Crystal & Space group & Case & Theory & Remark & Result & expt. \\
\hline
Ag2NiSi & P63/mmc & - & DFT (PBEsol) & - & volume 14.8 A^3/atom & - \\
monoclinic nickel diphosphide & - & - & DFT (r2SCAN) & - & volume 14.6 A^3/atom & volume 14.59 Å³/atom (diffraction) \\
Zr2N & P-3m1 & - & HSE12s & - & calculated bandgap 0.00 eV & - \\
Ta3Ag & #65 & - & DFT (PBEsol) & - & density of states within about 0.2 eV of the Fermi energy 0.787 states/eV per atom; average Fermi velocity 4.043 10⁵ m/s; Drude plasma energy ħω_p averaged over directions 5.361 eV; direction-averaged ρλ 9.312 10⁻¹⁶ Ω m² & - \\
Y3HfZr2P6 & #12 & - & PET-MAD-S 1.6 (machine-learned potential) & - & transverse wave speed cT in a polycrystalline solid 3.325 km/s; elastic Debye temperature θD 402.3 K & - \\
HfSn2SiO8 & #119 & - & PET-OMat-S (machine-learned potential) & without LO-TO splitting & highest Γ-point phonon frequency 908 cm-1 & - \\
Tl3Ga3SeS2Te3 & #1 & under 3 GPa pressure & OFR2 & - & calculated bandgap 0.00 eV & - \\
Ti2IrAl3 & R-3m & - & DFT (r2SCAN) & - & volumetric mass density 6.643 g/cc; mean NN distance 2.647 Å; lattice parameter a 5.107 Å; c-axis length 12.25 Å; average distance from the Ir site to its 6 nearest neighbors 2.518 Å & - \\
manganese monotelluride & #36 & uniaxial ε_[100] = +2.4%, ε⊥ = 0 & PBE0-1/3 & - & net magnetic moment μ 0.00 μB per atom & - \\
AlZn3 & #166 & (0001) plane strained biaxially by +1.5% & PET-OMat-S (machine-learned potential) & - & volume 15.6 A^3/atom & - \\
ThCr2Si2-type GdIr2Si2 & - & (001) plane strained biaxially by -1% & HSEsol & - & net magnetic moment μ 0.00 μB per atom & - \\
ordered W0.5Mo0.5Pt2 & #123 & - & SevenNet-l3i5 (machine-learned potential) & - & volume 15.7 A^3/atom & - \\
Pd3Cu & #47 & - & DFT (PBEsol) & - & density of states within about 0.2 eV of the Fermi energy 1.511 states/eV per atom; average Fermi velocity 2.304 10⁵ m/s; polycrystalline shear modulus in the Voigt-Reuss-Hill approximation 52.78 GPa; E_VRH 145.2 GPa; Drude plasma energy ħω_p averaged over directions 5.218 eV; direction-averaged ρλ 6.571 10⁻¹⁶ Ω m² & - \\
LaYPtPd & #216 & - & hybrid DFT (HSE06) & - & calculated bandgap 0.00 eV & - \\
V3TiC4 & #65 & - & vdW-DF3-opt1 & - & heat of formation -0.67 eV/atom & - \\
Ti4Zr3VGe4 & #121 & - & PET-MAD-S 1.6 (machine-learned potential) & - & bulk modulus K 112 GPa & - \\
Hf2NbAl & #123 & in the unit cell of Hf2ZrAl & SCAN+rVV10 & - & density of states within about 0.2 eV of the Fermi energy 0.856 states/eV per atom; average Fermi velocity 3.602 10⁵ m/s & - \\
Ba2IrNiO6 & #225 & - & DFT (PBEsol) & - & volume 12.6 A^3/atom & - \\
Cs3LaY2S6 & Cm & - & DFT (PBEsol) & without LO-TO splitting & highest Γ-point phonon frequency 258 cm-1 & - \\
Nb2TaMo & #225 & - & hybrid DFT (HSE06) & - & calculated bandgap 0.00 eV & - \\
SrAgGe3 & #107 & - & SevenNet-0 (machine-learned potential) & - & stiffness matrix element C44 7.70 GPa; Poisson's ratio (Voigt–Reuss–Hill average) 0.431; isotropic aggregate VP 3.332 km/s; transverse wave speed cT in a polycrystalline solid 1.159 km/s; elastic Debye temperature θD 138.1 K & - \\
K2ScH5 & #123 & - & BLYP & - & hole effective mass (harmonic mean over directions) 2.754 mₑ & - \\
ordered CuIn0.5Al0.5SSe & #5 & - & PET-OMat-S (machine-learned potential) & without LO-TO splitting & highest Γ-point phonon frequency 393 cm-1 & - \\
W3Ir & Pm-3n & - & optB88-vdW & - & lowest optical-branch frequency at the BZ center (negative for an imaginary mode) 79.42 cm-1 & - \\
CdZn4S3Te2 & R3m & - & DFT-LDA & - & calculated bandgap 0.15 eV & - \\
HfPtAgCu & #119 & - & PET-MAD-S 1.6 (machine-learned potential) & - & heat of formation -0.44 eV/atom & - \\
Sr4GeTe5 & #139 & in the unit cell of Sr4SnTe5 & GW (G₀W₀@HSE06) & - & calculated bandgap 1.67 eV & - \\
RbLaIn2Br6 & R3 & - & DFT (r2SCAN) & without LO-TO splitting & highest Γ-point phonon frequency 152 cm-1 & - \\
Ti2PtNiGe2 & #160 & - & GW (G₀W₀@r2SCAN) & - & calculated lowest direct band-gap energy E_dir 1.588 eV & - \\
ordered Mg2PtSn0.5Ge0.5 & #187 & - & DFT (r2SCAN) & - & calculated bandgap 0.00 eV & - \\
Zn2Si & #225 & (001) plane strained biaxially by +1% & OFR2 & - & density of states within about 0.2 eV of the Fermi energy 0.209 states/eV per atom; average Fermi velocity 9.935 10⁵ m/s; strain energy Es 1.011 meV/atom; average in-plane stress (tensile positive) 0.967 GPa & - \\
HgB2C8N8 & P-3m1 & +3% biaxial strain in the (0001) plane & r2SCAN+D3(BJ) & without LO-TO splitting & highest Γ-point phonon frequency 2327 cm-1 & - \\